Computed values

At the r2SCAN-L level, Al3PAs2 (space group P3m1, no. 156) shows a computed minimum vertical band gap of 2.502 eV.
According to HSE06 hybrid DFT, cubic Hf3N4 (space group I-43d, no. 220) (uniaxial [110] strain of +3%, laterally clamped) has a computed minimum vertical band gap of 1.962 eV. In experiments on unstrained Hf3N4 (cubic (c-Hf3N4), I-43d), the band gap is 1.8 eV.
According to HSE06 hybrid DFT, SrNbNO2 (space group P4mm, no. 99) has a computed minimum vertical band gap of 3.260 eV. In experiments on SrNbNO2 (perovskite, I4/mcm), the band gap is 1.8 eV (powder, UV-vis diffuse reflectance spectroscopy).
At the TASK level, InAlN2 (space group R-3m, no. 166) (P = 3 GPa) shows a computed minimum vertical band gap of 3.608 eV. When Al0.5In0.5N (alloy, wurtzite, P63mc) is measured, the optical gap is 2.56 eV (film, sputtered on sapphire, degenerate n-type 10^20-10^21 cm-3, Burstein-Moss shifted).
According to DFT (PBEsol), SrO (space group P42/mnm, no. 136) has a computed minimum vertical band gap of 2.221 eV. As measured, SrO (Fm-3m) has a smallest direct gap of 5.79 eV (at X, at an unstated temperature, by optical measurements, on a single crystal).
According to DSH, PbO (space group P213, no. 198) (in the SnO lattice) has a computed minimum vertical band gap of 3.303 eV. Experimentally, unstrained PbO (P4/nmm) has a smallest direct gap of 2.84 eV (300 K, optical absorption).
At the SCAN level, BAl3P3As (space group Pmm2, no. 25) shows a computed minimum vertical band gap of 1.117 eV.
According to GW (G0W0 from r2SCAN), BaCaCdAs2 (space group Cmc21) (on the lattice of BaCaCdSb2) has a computed minimum vertical band gap of 0.747 eV.